At the DFT-r2SCAN level, a neutral Sn vacancy in PbAl2SnO6 [R3] (40-atom cell) shows a computed largest eigenvalue gap in the neighborhood of the Fermi level of 1.024 eV and a computed ε(lowest unoccupied) − ε(highest occupied) of 0.388 eV. At the DFT-r2SCAN level, a neutral missing O atom (next to 2 Ti) in Ca₂Ti₂MnO₈ [C2/m] (26-atom cell) shows a computed largest eigenvalue gap in the neighborhood of the Fermi level of 1.357 eV and a computed ε(lowest unoccupied) − ε(highest occupied) of 0.211 eV. According to DFT-PBE, neutral antisite Hf on the Ti sublattice in hafnium titanate [Pc] (24-atom cell) has a computed largest eigenvalue gap in the neighborhood of the Fermi level of 3.272 eV and a computed ε(lowest unoccupied) − ε(highest occupied) of 3.272 eV. Experiment gives HfTiO4 (orthorhombic, Pbcn) an optical gap of 3.42 eV (film, annealed, indirect allowed transition, XPS Hf:Ti 0.38:0.62, optical absorption). At the DFT-PBE level, a two-dimensional structure of InGaSeTe shows a computed largest eigenvalue gap in the neighborhood of the Fermi level of 0.526 eV and a computed ε(lowest unoccupied) − ε(highest occupied) of 0.526 eV. At the HSE06@PBE level, Se substituting for S (site 2 of 4) in CdS [P63mc] (1 in 24) shows a computed largest eigenvalue gap in the neighborhood of the Fermi level of 1.861 eV and a computed ε(lowest unoccupied) − ε(highest occupied) of 1.861 eV. In the lab, undoped CdS (sphalerite, F-43m) shows a band gap of 2.4 eV. According to mBJ, trigonal Se [P3221] has a computed largest eigenvalue gap in the neighborhood of the Fermi level of 1.299 eV and a computed ε(lowest unoccupied) − ε(highest occupied) of 1.299 eV. In experiments on Se (P3221), the band gap is 1.74 eV (hexagonal, 300 K, direct). At the HSE06@PBE level, a neutral missing Se atom (site 2 of 5) in Zn₆SSe₅ [P3m1] (36-atom cell) shows a computed largest eigenvalue gap in the neighborhood of the Fermi level of 2.353 eV and a computed ε(lowest unoccupied) − ε(highest occupied) of 2.353 eV. At the DFT-PBE level, Li-site Mn in LiH₂N [P4₂/ncm] (12.5% Mn) (remark: doubtful: the moment doesn't fit the electron count, so bands are partly filled on this k-mesh) shows a computed largest eigenvalue gap in the neighborhood of the Fermi level of 1.078 eV and a computed ε(lowest unoccupied) − ε(highest occupied) of 0.000 eV. At the DFT-PBEsol level, N-site O in BAlNP [R3m] (1 in 7) shows a computed largest eigenvalue gap in the neighborhood of the Fermi level of 0.484 eV and a computed ε(lowest unoccupied) − ε(highest occupied) of 0.000 eV. At the DFT-HSE06 level, GaAlN₂ [Cm] shows a computed largest eigenvalue gap in the neighborhood of the Fermi level of 4.387 eV and a computed ε(lowest unoccupied) − ε(highest occupied) of 4.387 eV. According to LAK, neutral antisite Mg on the Si sublattice in chalcopyrite magnesium silicon arsenide [I4̄2d] (32-atom cell) has a computed largest eigenvalue gap in the neighborhood of the Fermi level of 1.683 eV and a computed ε(lowest unoccupied) − ε(highest occupied) of 0.000 eV. In experiments on undoped MgSiAs2 (I-42d), the band gap is 1.83 eV. According to PBE+D3(BJ), Br-site Te (next to 2 Hg) in CdHgBr₄ [P4̄m2] (under +0.75% of biaxial strain in the (001) plane, 1 in 16) has a computed largest eigenvalue gap in the neighborhood of the Fermi level of 0.719 eV and a computed ε(lowest unoccupied) − ε(highest occupied) of 0.266 eV. According to HSEsol, neutral O at an interstitial site in Sb₂SeTe₂ [P1] (30-atom cell) has a computed largest eigenvalue gap in the neighborhood of the Fermi level of 0.528 eV and a computed ε(lowest unoccupied) − ε(highest occupied) of 0.528 eV. In experiments on undoped Sb2SeTe2 (R-3m), the band gap is 0.34 eV (296 K, optical transmission). At the DFT-PBE level, a neutral Fe-on-Bi antisite (site 1 of 2) in ScBi2FeO6 [R3] (30-atom cell) shows a computed largest eigenvalue gap in the neighborhood of the Fermi level of 0.543 eV and a computed ε(lowest unoccupied) − ε(highest occupied) of 0.543 eV. According to DFT (LDA), Al-site Cd in cubic aluminum arsenide (1 in 16) has a computed largest eigenvalue gap in the neighborhood of the Fermi level of 1.394 eV and a computed ε(lowest unoccupied) − ε(highest occupied) of 0.000 eV. Experimentally, undoped AlAs (zinc blende, F-43m) has a band gap of 2.2 eV (300 K). At the DFT-PBE level, a neutral O self-interstitial in InAl₃O₆ [R3] (40-atom cell) shows a computed largest eigenvalue gap in the neighborhood of the Fermi level of 3.012 eV and a computed ε(lowest unoccupied) − ε(highest occupied) of 3.012 eV.